{"compound": "orthorhombic AgAlSe2", "space_group": "Fdd2", "method": "r2SCAN+D3(BJ)", "calculated energy band gap [eV]": 1.78, "measured": "AgAlSe2 (I-42d): band gap 2.5 eV"}
{"compound": "rhombohedral CdGeN2", "space_group": "R-3m", "method": "r2SCAN meta-GGA", "calculated energy band gap [eV]": 0.00}
{"compound": "rhombohedral HgZn4As3", "space_group": "R-3m", "method": "DFT (PBEsol)", "calculated energy band gap [eV]": 0.00}
{"compound": "hexagonal Lu3O", "space_group": "P6322", "method": "r2SCAN meta-GGA", "calculated energy band gap [eV]": 0.00}
{"compound": "orthorhombic CaPb2Te3", "space_group": "Immm", "system": "+0.5% uniaxial deformation along [010]", "method": "r2SCAN meta-GGA", "calculated energy band gap [eV]": 1.45}
{"compound": "orthorhombic PbHg2STe2", "space_group": "Imm2", "method": "HSE06 hybrid DFT", "calculated energy band gap [eV]": 1.10}
{"compound": "rhombohedral Y6WO12", "space_group": "R-3", "system": "at 8 GPa", "method": "HSE06 hybrid DFT", "calculated energy band gap [eV]": 4.41}
{"compound": "rhombohedral Lu2CS", "space_group": "R-3m", "system": "in the unit cell of Y2CS", "method": "r2SCAN-L", "calculated energy band gap [eV]": 0.19}
{"compound": "Sr2AlGaSn2H2", "space_group": "P3m1", "method": "SG4", "calculated energy band gap [eV]": 0.42}
{"compound": "orthorhombic Ag7Sn", "space_group": "Fmmm", "method": "DFT-LDA", "calculated energy band gap [eV]": 0.00}
{"compound": "tetragonal LaLuV2O8", "space_group": "I-4m2", "method": "HSE06 hybrid DFT", "calculated energy band gap [eV]": 4.47}
{"compound": "tetragonal Ba4Mg3Zn", "space_group": "P4/mmm", "system": "(001) biaxial strain, ε∥ = +2.4%, ε⊥ = 0", "method": "HSE06 hybrid DFT", "calculated energy band gap [eV]": 0.00}
{"compound": "hexagonal PdNi3Si2", "space_group": "P-6m2", "method": "optB88-vdW", "calculated energy band gap [eV]": 0.00}
{"compound": "monoclinic FeSeO", "space_group": "P21/c", "method": "HSE06 hybrid DFT", "calculated energy band gap [eV]": 3.02}
{"compound": "Ba3SrPd4Te4", "space_group": "C2", "method": "HSE06 hybrid DFT", "calculated energy band gap [eV]": 0.94}
{"compound": "rhombohedral Sr4AgAu2Bi", "space_group": "R-3m", "method": "DFT (PBEsol)", "calculated energy band gap [eV]": 0.00}
{"compound": "trigonal CdGeTeO6", "space_group": "P-31c", "method": "rSCAN", "calculated energy band gap [eV]": 2.72}
{"compound": "In8As7Sb", "space_group": "P-4m2", "system": "+1.2% biaxial strain in the (001) plane", "method": "HSE12", "calculated energy band gap [eV]": 0.42}
{"compound": "chalcopyrite CuAlS2", "method": "DD-PBE0", "calculated energy band gap [eV]": 3.03, "measured": "band gap 3.5 eV (chalcopyrite, direct)"}
{"compound": "C6H4S4", "space_group": "P21/c", "system": "at 3 GPa", "method": "HSE06+D3(BJ)", "calculated energy band gap [eV]": 1.81}
{"compound": "monoclinic Pb3SnSe4", "space_group": "C2/m", "system": "at 1 GPa", "method": "r2SCAN meta-GGA", "calculated energy band gap [eV]": 0.28}
{"compound": "cubic BaBiN3", "space_group": "Pm-3m", "system": "in the unit cell of BaBiO3", "method": "HSE06 hybrid DFT", "calculated energy band gap [eV]": 0.00}
{"compound": "hexagonal ScPO4", "space_group": "P6222", "system": "in the unit cell of AlPO4", "method": "GW (G0W0@HSE06)", "calculated energy band gap [eV]": 8.27, "measured": "unstrained ScPO4 (I41/amd): optical gap 7.0 eV (single crystal, excitonic)"}
{"compound": "tetragonal Tl2TeCl4Br2", "space_group": "I4/mmm", "method": "HSE06 hybrid DFT", "calculated energy band gap [eV]": 2.94}
{"compound": "tetragonal NbTe4", "space_group": "P4/mcc", "method": "HSE06 hybrid DFT", "calculated energy band gap [eV]": 0.00, "measured": "band gap 0 eV (metallic, no gap)"}
{"compound": "BaScAlO4", "space_group": "Imma", "method": "PBE0", "calculated energy band gap [eV]": 4.70}
{"compound": "cubic HfFe5", "space_group": "F-43m", "method": "LDA+SOC", "calculated energy band gap [eV]": 0.00}
{"compound": "tetragonal Pb3CdSe4", "space_group": "P4/mmm", "system": "-4.5% strain along the [110] axis, no transverse cell relaxation", "method": "MS-B86bl", "calculated energy band gap [eV]": 0.00}
{"compound": "triclinic C12H12N2Te2", "space_group": "P-1", "system": "at 6 GPa", "method": "HSE06+D3(BJ)", "calculated energy band gap [eV]": 1.72}
{"compound": "monoclinic C8H7Cl4N2O2", "space_group": "P21/m", "method": "HSE06+D3(BJ)", "calculated energy band gap [eV]": 0.00}
{"compound": "cubic Li3VTe4", "space_group": "P-43m", "method": "r2SCAN meta-GGA", "calculated energy band gap [eV]": 1.12}
{"compound": "cubic Fe4Co8Ga3Si", "space_group": "Pm-3m", "method": "MS1", "calculated energy band gap [eV]": 0.00}